First-principles data

crystal  space group  method  volume [Å³ per atom]  experiment
SrRuO3  I4/mcm  PBE  12.4  SrRuO3 (Pnma): volume = 12.08 Å³/atom (diffraction)
GaAlO3  Cm  SevenNet-0 (machine-learned potential)  10.3  -
rock-salt ScS  Fm-3m  PBE  17.7  volume = 17.23 Å³/atom (diffraction)
PtCu2  Immm  MEAM (force field)  13.0  -
Cs2LiGaHF5  Cm  PET-MAD-S 1.6 (machine-learned potential)  16.9  -
A-type gadolinium oxide  -  PET-OMat-S (machine-learned potential)  14.5  Gd2O3 (Ia-3): volume = 15.70 Å³/atom (diffraction)
NbSnS2Se2  Cm  PBE+D3(BJ)  22.4  -
Rb2ScTlCl6  Fm-3m  LDA  30.5  -
Al2O3  R3m  PET-MAD-S 1.6 (machine-learned potential)  9.1  Al2O3 (R-3c): volume = 8.50 Å³/atom (diffraction)
indium phosphide (InP)  -  SevenNet-0+D3(BJ) (machine-learned potential)  25.5  volume = 25.03 Å³/atom (diffraction)
MoSSe  Cm  MACE-MPA-0+D3(BJ) (machine-learned potential)  18.9  -
Na3BSe2S  Cc  PET-OMat-S (machine-learned potential)  23.6  -
indium antimonide (InSb)  I-4m2  PBE  36.6  InSb (F-43m): volume = 34.12 Å³/atom (diffraction)
Ti2C  R-3m  MACE-MPA-0 (machine-learned potential)  13.2  -
chalcopyrite In0.5Ga0.5P  I-42d  SevenNet-l3i5 (machine-learned potential)  23.5  -
Nb6InPb  Pm-3  PET-MAD-S 1.6 (machine-learned potential)  19.0  -